Simulation summary

formula & space group & system & theory & remark & result & experimental value \\
\hline
Co & - & (0001) surface slab, around 15 angstroms thick, outermost cobalt swapped out for copper & hybrid DFT (HSE06) & - & magnetization M 1.78 μB per atom & - \\
Y₂Mg₃ & P4/mmm & - & PET-MAD-S 1.6 (machine-learned potential) & - & lowest zone-center optical phonon frequency (negative if imaginary) 54.11 1/cm & - \\
HfRuCoAl & F-43m & (110) surface, 8.6 Å film & HISS & - & calculated VBM–CBM gap 0.00 eV & - \\
Y4SiSe3 & I4/mmm & - & DFT (r2SCAN) & - & atomic volume 24.3 A^3/atom & - \\
BaCuBiSe3 & P21/m & (010) surface, 10.4 Å film & AM05 & - & conduction band minimum below the vacuum level 3.04 eV & - \\
Mo5Pt4 & I4/mmm & (110) surface, 5.9 Å film & DFT (r2SCAN) & - & mean nearest-neighbor separation 2.657 Å; separation of the film's two opposite outermost atomic planes 3.782 Å; shortest interatomic distance 2.593 Å & - \\
L12 Rh₃V(311) slab & - & thickness t = 4.5 Å & hybrid DFT (HSE06) & - & calculated VBM–CBM gap 0.00 eV & - \\
Zn₃AgBa₂ & Fmmm & Li-for-Ag substitution, 1/4 substitution & DFT (PBEsol) & - & DOS within ~0.4 eV of EF 0.725 states/eV per atom & - \\
Sn₇C & P4̄3m & - & r2SCAN+rVV10 & - & calculated VBM–CBM gap 0.00 eV & - \\
PtZrSi₂(001) slab & Cmcm & thickness t = 3.9 Å & hybrid DFT (HSE06) & - & workfunction 4.44 eV & - \\
L12 TaCo3 & Pm-3m & Be substituting for Co, 4.17% Be & vdW-DF-cx & - & DOS within ~0.4 eV of EF 1.020 states/eV per atom & - \\
CuZr₄N₂ & P2₁/m & - & HISS & - & DOS within ~0.4 eV of EF 0.298 states/eV per atom & - \\
CeMg₂Si₂ & P4/mmm & - & PBEsol+U+SOC & - & calculated VBM–CBM gap 0.00 eV & - \\
TiZrBa₂N₄ & P4mm & O-for-N substitution (next to 1 Zr), 1/16 substitution & mBEEF & - & calculated HOMO-LUMO energy gap ΔEHL 0.000 eV & - \\
CuSrNaF₆ & P312 & neutral F vacancy, relative to the pure elements, supercell of 27 atoms & hybrid DFT (HSE06) & doubtful: it includes the strain energy of another functional's geometry & E_form 1.73 eV & - \\
Cr₆ZrGe₆(101̄1) slab & P6/mmm & thickness t = 3.8 Å & hybrid DFT (HSE06) & - & calculated VBM–CBM gap 0.00 eV & - \\
Cs2MgI4 & I4/mmm & - & MS2 & doubtful: it includes the strain energy of another functional's geometry & formation energy from the elements -1.53 eV per atom & - \\
AgNi₂Co₃(112̄0) slab & P6̄m2 & thickness t = 7.6 Å & DFT (PBEsol) & - & magnetization M 1.08 μB per atom & - \\
AlInPSb & Cm & - & PET-OMAD-S (machine-learned potential) & - & GH 24.44 GPa; Young's modulus (Voigt–Reuss–Hill average) 64.15 GPa; highest Gamma-point phonon wavenumber of the calculated cell 365.4 1/cm; VRH Poisson's ratio 0.312; empirical Vickers hardness estimate 3.691 GPa; longitudinal sound speed in the polycrystalline material 4.431 km/s & - \\
TlCuTiTe3 & P21/m & - & DFT (r2SCAN) & - & cell parameter a 8.615 Å; unit-cell parameter b 4.001 Å; c-axis lattice parameter 10.54 Å; density 6.928 g/cm³; mean nearest-neighbor separation 2.782 Å; interaxial angle β in the conventional cell 112.9 ° & a = 8.409, b = 3.956, c = 10.261 Å (single crystal, 115 K, single-crystal X-ray diffraction, on the paper's own axes) \\
Ti₃Hf₂CN₄(110) slab & I4mm & thickness t = 8.7 Å & r2SCAN+SOC & doubtful: it includes the strain energy of another functional's geometry & surface formation energy 1.49 J/m^2 & - \\
Al₅Ga₃P₈ & Amm2 & neutral P vacancy (site 6 of 6), relative to the pure elements, supercell of 32 atoms & r2SCAN+D3(BJ)-ATM & - & E_form 4.68 eV & - \\
GaNiY(010) slab & Pnma & thickness t = 8.5 Å & optB86b-vdW & - & workfunction 3.88 eV & - \\
BaAgAuS2 & C2/m & Cu substituting for Au, 1 in 6 & DFT (r2SCAN) & - & cell parameter a 5.998 Å; unit-cell parameter b 14.00 Å; c-axis lattice parameter 5.510 Å; ⟨dNN⟩ (dopant site, 2-fold coordination) 2.190 Å; volume change per atom -1.038 % & - \\
BiHfMg(100) slab & P4/nmm & thickness t = 10.8 Å & DFT (PBEsol) & - & surface formation energy 1.18 J/m^2 & - \\
W₆PCl₁₇ & Imm2 & neutral W vacancy (8-fold site), relative to the pure elements, supercell of 24 atoms & rVV10 & - & E_form 2.00 eV & - \\
OsPbBaO₆ & P312 & neutral H interstitial defect, relative to the pure elements, supercell of 27 atoms & hybrid DFT (HSE06) & doubtful: it includes the strain energy of another functional's geometry & E_form -1.31 eV & - \\
TaTi7N4 & Immm & close pair & PET-OMat-S (machine-learned potential) & - & pair binding energy (negative = bound) 0.104 eV & - \\
Fe5BrO8 & Pm & close pair & r2SCAN+rVV10 & - & DOS within ~0.4 eV of EF 0.391 states/eV per atom; spin polarization near the Fermi level -96.10 %; total spin moment per cell 46 μ_B; maximum local spin moment 3.942 μ_B & - \\
Fe₂Si & P3̄m1 & - & DFT (r2SCAN) & doubtful & DOS within ~0.4 eV of EF 0.418 states/eV per atom; spin polarization near the Fermi level 34.81 %; maximum local spin moment 2.801 μ_B & - \\
Al₃PAs₂(100) slab & Cmc2₁ & thickness t = 11.9 Å & HSE12 & - & valence band maximum below the vacuum level 6.19 eV & - \\
Na₂K₃RbAs₂ & P3m1 & neutral Na-on-K antisite (next to 4 As, 3 K, 3 Na and 1 Rb), relative to the pure elements, supercell of 32 atoms & r2SCAN+D4 & - & E_form 0.09 eV & - \\